Crystal & Space group & Case & experimental value & Functional & Remark & Result \\
\hline
monazite-type calcium sulfate & P2$_{1}$/c, No. 14 & - & - & DFT-HSE06 & - & calculated width of the largest electronic gap close to E$_{F}$ 8.131 eV; calculated electronic gap between occupied and empty levels 8.131 eV \\
rhombohedral ScLuO$_{2}$ & R$\bar{3}$m, No. 166 & point defect S$_{\mathrm{O}}$, doped with 12.5% sulfur & - & DFT-HSE06 & - & calculated width of the largest electronic gap close to E$_{F}$ 0.460 eV \\
monoclinic Ag$_{3}$SbS$_{2}$Se$_{2}$ & C2, No. 5 & point defect Te$_{\mathrm{S}}$, 1 of 8 replaced & - & DFT-r2SCAN & - & calculated width of the largest electronic gap close to E$_{F}$ 0.700 eV; calculated electronic gap between occupied and empty levels 0.268 eV \\
trigonal In$_{8}$TeS$_{2}$Se$_{5}$ & P3m1, No. 156 & point defect P$_{\mathrm{S}}$ (site 1 of 2), 1 of 6 replaced & - & HSE06+D3(BJ) & - & calculated width of the largest electronic gap close to E$_{F}$ 0.573 eV; calculated electronic gap between occupied and empty levels 0.139 eV \\
LaNi2O4 & C2/c & K substituting for La, 1 in 4 & - & r2SCAN50 & - & calculated width of the largest electronic gap close to E$_{F}$ 4.543 eV; calculated electronic gap between occupied and empty levels 4.543 eV; total magnetization of the cell 6 μB; maximum site-projected spin moment 1.155 μB \\
rhombohedral Ga$_{7}$P$_{6}$As & R3m, No. 160 & point defect Ge$_{\mathrm{Ga}}$ (site 6 of 7), 1 of 21 replaced & - & PBEsol+D3(BJ) & - & calculated width of the largest electronic gap close to E$_{F}$ 0.860 eV; calculated electronic gap between occupied and empty levels 0.000 eV \\
orthorhombic magnesium orthosilicate & Cmc2$_{1}$, No. 36 & point defect Ga$_{\mathrm{Si}}$, 1 of 6 replaced & undoped Mg2SiO4 (forsterite, Pnma): band gap = 8.4 eV (single crystal) & DFT-HSE06 & - & calculated width of the largest electronic gap close to E$_{F}$ 5.891 eV; calculated electronic gap between occupied and empty levels 0.054 eV; total magnetization of the cell 1 μB; maximum site-projected spin moment 0.197 μB \\
tetragonal Ge$_{2}$Si$_{5}$ & I$\bar{4}$m2, No. 119 & - & - & DFT-HSE06 & - & calculated width of the largest electronic gap close to E$_{F}$ 0.978 eV; calculated electronic gap between occupied and empty levels 0.978 eV \\
monoclinic Ga$_{8}$PAs$_{7}$ & Cm, No. 8 & point defect Si$_{\mathrm{Ga}}$ (site 2 of 8), 1 of 16 replaced & - & DFT-PBEsol & - & calculated width of the largest electronic gap close to E$_{F}$ 0.394 eV; calculated electronic gap between occupied and empty levels 0.000 eV \\
monoclinic TaAt$_{4}$ & C2/m, No. 12 & point defect Nb$_{\mathrm{Ta}}$, doped with 25% niobium & - & r2SCAN+rVV10 & - & calculated width of the largest electronic gap close to E$_{F}$ 0.253 eV; calculated electronic gap between occupied and empty levels 0.253 eV \\
rhombohedral Cr$_{2}$ZnBaO$_{8}$ & R$\bar{3}$, No. 148 & point defect Zn$_{\mathrm{Cr}}$ (q = 0), supercell of 36 atoms & - & DFT-HSE06 & - & calculated width of the largest electronic gap close to E$_{F}$ 2.672 eV; calculated electronic gap between occupied and empty levels 2.672 eV; total magnetization of the cell 4 μB; maximum site-projected spin moment 0.964 μB \\
cubic AlPtHfLi & F$\bar{4}$3m, No. 216 & point defect Cd$_{\mathrm{Al}}$, 1 of 8 replaced & - & DFT-HSE06 & - & calculated width of the largest electronic gap close to E$_{F}$ 1.596 eV; calculated electronic gap between occupied and empty levels 0.000 eV; maximum site-projected spin moment 0.102 μB \\
Cs5CuBi2 & R-3m & neutral Bi-on-Cu antisite, 32-atom cell & - & DFT-HSE06 & doubtful & calculated width of the largest electronic gap close to E$_{F}$ 0.374 eV; calculated electronic gap between occupied and empty levels 0.374 eV \\
trigonal Bi$_{2}$Sb$_{4}$S$_{2}$Te$_{7}$ & P3m1, No. 156 & - & - & HSE06+D3(BJ) & - & calculated width of the largest electronic gap close to E$_{F}$ 0.263 eV; calculated electronic gap between occupied and empty levels 0.263 eV \\
Cu2B2S3Se & C2 & Hg substituting for Cu, 1 in 8 & - & DFT-HSE06 & - & calculated width of the largest electronic gap close to E$_{F}$ 1.831 eV; calculated electronic gap between occupied and empty levels 0.000 eV \\
MgCd3SSe3 & Pm & In substituting for Cd (site 1 of 3), 16.7% In & - & MS1 & - & calculated width of the largest electronic gap close to E$_{F}$ 1.272 eV; calculated electronic gap between occupied and empty levels 0.000 eV \\
rhombohedral Hg$_{3}$CdSe$_{3}$Te & R3m, No. 160 & point defect v$_{\mathrm{Se}}$ (q = 0), supercell of 32 atoms & - & PBE0-1/3 & - & calculated width of the largest electronic gap close to E$_{F}$ 2.243 eV; calculated electronic gap between occupied and empty levels 2.243 eV \\
monoclinic NbSeI$_{3}$ & C2/c, No. 15 & point defect P$_{\mathrm{Se}}$, 1 of 8 replaced & - & HSE06+D3 & - & calculated width of the largest electronic gap close to E$_{F}$ 1.060 eV; calculated electronic gap between occupied and empty levels 1.060 eV; total magnetization of the cell 1 μB; maximum site-projected spin moment 0.372 μB \\
monoclinic Ga$_{3}$In$_{2}$P$_{5}$ & C2, No. 5 & point defect Cd$_{\mathrm{Ga}}$ (site 2 of 2), doped with 11.1% cadmium & Ga0.6In0.4P (alloy, F-43m): band gap = 1.85 eV (approximate, 30-35 nm film made by In ion implantation into GaP(111) and annealing) & DFT (LDA) & - & calculated width of the largest electronic gap close to E$_{F}$ 0.838 eV; calculated electronic gap between occupied and empty levels 0.000 eV \\
Ag2GaAlO4 & I-4 & neutral Ag vacancy (site 2 of 2), 32-atom cell & - & DD-RSH-CAM & doubtful: the run may have ended in a false, metastable or unconverged electronic or spin state & calculated width of the largest electronic gap close to E$_{F}$ 2.289 eV; calculated electronic gap between occupied and empty levels 0.000 eV; maximum site-projected spin moment 0.272 μB \\
rhombohedral Be$_{4}$NaAs$_{3}$ & R$\bar{3}$m, No. 166 & - & - & DFT (LDA) & - & calculated width of the largest electronic gap close to E$_{F}$ 0.542 eV; calculated electronic gap between occupied and empty levels 0.542 eV \\
In3GaP4 & P-4m2 & Ge substituting for Ga, 1 in 4 & In0.75Ga0.25P (P63mc): band gap = 1.6 eV (nanostructure, 10 K, photoluminescence assigned to band-to-band emission) & DFT-HSE06 & - & calculated width of the largest electronic gap close to E$_{F}$ 1.009 eV; calculated electronic gap between occupied and empty levels 0.000 eV \\
orthorhombic GeSi$_{2}$ & Fmmm, No. 69 & point defect As$_{\mathrm{Ge}}$ (next to 2 Ge and 2 Si), 1 of 12 replaced & - & DFT-HSE06 & - & calculated width of the largest electronic gap close to E$_{F}$ 0.569 eV; calculated electronic gap between occupied and empty levels 0.000 eV \\
triclinic Sb$_{2}$VO$_{5}$ & P$\bar{1}$, No. 2 & point defect Bi$_{\mathrm{Sb}}$, 1 of 8 replaced & - & DFT-HSE06 & doubtful & calculated width of the largest electronic gap close to E$_{F}$ 3.258 eV \\